Simulation summary

- NbRuSi [P-6m2]: SCAN density of states within about 0.2 eV of the Fermi energy 0.473 states/eV per atom, avg. Fermi velocity v_F 5.817 10⁵ m/s
- W5Au [Cmmm]: MS-PBEl density of states within about 0.2 eV of the Fermi energy 0.535 states/eV per atom
- rhombohedral lanthanum ferrite, under 7.5 GPa: mBEEF density of states within about 0.2 eV of the Fermi energy 0.282 states/eV per atom, spin polarization ratio near the Fermi energy -26.77 %, largest atomic spin magnetic moment 3.943 μ_B [observed: LaFeO3 (orthorhombic perovskite, Pnma) at ambient pressure: ordered moment 4.6 μB (for Fe)]
- Zn2SeTe [R-3m]: hybrid DFT (HSE06) density of states within about 0.2 eV of the Fermi energy 0.205 states/eV per atom
- YNi3Ga2 [Cmmm]: DFT (LDA) density of states within about 0.2 eV of the Fermi energy 0.765 states/eV per atom
- Ta2Ru [I4/mmm]: r2SCAN+SOC density of states within about 0.2 eV of the Fermi energy 0.889 states/eV per atom, avg. Fermi velocity v_F 3.757 10⁵ m/s
- Hf2CSn MAX phase, under +6.75% shear between [1-100] and [0001]: optB88-vdW density of states within about 0.2 eV of the Fermi energy 0.382 states/eV per atom
- Ba2MnO3 [Immm], keeping the Sr2MnO3 lattice: HSEsol density of states within about 0.2 eV of the Fermi energy 0.061 states/eV per atom, spin polarization ratio near the Fermi energy 28.92 %, largest atomic spin magnetic moment 2.900 μ_B